First-principles data

tetragonal LuNaSSe [I41md, tetragonal], uniaxial strain ∥ [110]: +1.5%
functional: DFT-PBEsol
hole effective mass (harmonic mean over directions): 0.415 m_e

W3CrB8 [P3m1]
functional: DFT-PBE
ρ_calc: 10.73 g cm⁻³
nearest-neighbor distance averaged over all atoms: 1.920 Å
a: 2.995 Å
lattice constant c: 13.75 Å
average Cr-site bond length (10 nearest neighbors): 2.222 Å

trigonal ordered MoS1.5Se0.5 [P-3m1, trigonal], (0001)-plane biaxial strain: +3%
functional: HSE06@PBE
computed Eg^dir: 1.843 eV

monoclinic AlGa2N4Y [Pm, monoclinic]
functional: DFT-PBEsol
remark: without LO-TO splitting
maximum zone-center phonon frequency (no LO-TO splitting): 772 cm-1

orthorhombic TaW [Cmmm, orthorhombic], uniaxial strain ∥ [100]: +1.5%
functional: RPBE
volume per atom: 17 Å³/atom

orthorhombic ordered In0.5Al0.5Sb [Pmn21, orthorhombic]
functional: SCAN
hole effective mass (harmonic mean over directions): 0.114 m_e

trigonal AsLaO6Ti [P312, trigonal]
functional: DFT-PBE
minimum optical phonon frequency ω_min at the Γ point (imaginary modes negative): 103.1 cm-1
average ε∞: 4.698
long-wavelength index of refraction (isotropic average): 2.167
optical anisotropy Δn (ne − no): -0.204

matlockite (PbFCl) [P4/nmm], -2.25% biaxial strain in the (001) plane
functional: DFT-HSE06
computed E_gap: 4.5 eV
experiment: unstrained PbFCl (P4/nmm): optical gap = 4.59 eV (single crystal, transmission edge)

rutile GeO2
functional: PW91
total-energy difference E − E_C2/c: -68.74 meV/atom

tetragonal Cu2GaMnSe4 [I-4, tetragonal]
functional: PW91
density of states within about 0.2 eV of the Fermi energy: 0.343 states/eV per atom
spin polarization near the Fermi level: 99.51 %
maximum local spin moment: 3.836 μB

rhombohedral ordered Cd0.5Zn0.5Te [R3m, rhombohedral]
functional: DFT-PBE
volume per atom: 33 Å³/atom

monoclinic Te4V3 [C2/m, monoclinic]
functional: PW91
density of states within about 0.2 eV of the Fermi energy: 0.716 states/eV per atom
spin polarization near the Fermi level: 15.59 %
maximum local spin moment: 1.633 μB

PbHfO3 [Pbam], +0.5% uniaxial strain along [010]
functional: DFT-PBE
electron band mass: 0.34 m_e

PbHfO2S [P4/mmm], at 10 GPa
functional: rev-vdW-DF2
volume per atom: 16 Å³/atom

hexagonal S2W [P63/mmc, hexagonal]
functional: PET-MAD-S 1.6+D3(BJ) (machine-learned potential)
minimum optical phonon frequency ω_min at the Γ point (imaginary modes negative): 27.12 cm-1

demicheleite-(Br) (BiBrS) [Pnma, orthorhombic], uniaxial [010] strain of +3.6%, laterally clamped
functional: r²SCAN+rVV10
strain-induced change in total energy: 6.911 meV/atom
σ (uniaxial, tension positive): 2.234 GPa

trigonal ordered NbS1.5Se0.25Te0.25 [P3m1, trigonal], at the lattice parameters of Mo4S6SeTe
functional: rev-vdW-DF2
remark: doubtful
density of states within about 0.4 eV of the Fermi energy: 0.729 states/eV per atom

monoclinic Mo3ReS4Te4 [Pm, monoclinic], under 1 GPa
functional: DFT-PBEsol
density of states within about 0.4 eV of the Fermi energy: 0.352 states/eV per atom

trigonal ordered WS0.75Se1.25 [P3m1, trigonal], P3m1 site ordering, fraction of unlike pairs = 25%
functional: PBE+D3(BJ)
volume per atom: 19 Å³/atom

tetragonal ordered HgS0.5Se0.5 [P-4m2, tetragonal]
functional: WC
volume per atom: 27 Å³/atom

orthorhombic AuLiS2 [Pnnm, orthorhombic]
functional: DFT (LDA)
electron band mass: 0.69 m_e

InTe [P63/mmc]
functional: DFT (LDA)
remark: without LO-TO splitting
maximum zone-center phonon frequency (no LO-TO splitting): 215 cm-1

Mg5SSe4 [R3m]
functional: PET-OMat-S (machine-learned potential)
volume per atom: 26 Å³/atom

orthorhombic As2Ga3Sb [Imm2, orthorhombic]
functional: PET-OMat-S (machine-learned potential)
Hill shear modulus: 35.00 GPa
aggregate Young's modulus Y (VRH): 86.17 GPa
ν (Hill average): 0.231
calculated Vickers hardness (empirical relation): 5.285 GPa
polycrystalline P-wave velocity: 4.403 km/s
transverse acoustic velocity vT in polycrystalline form: 2.604 km/s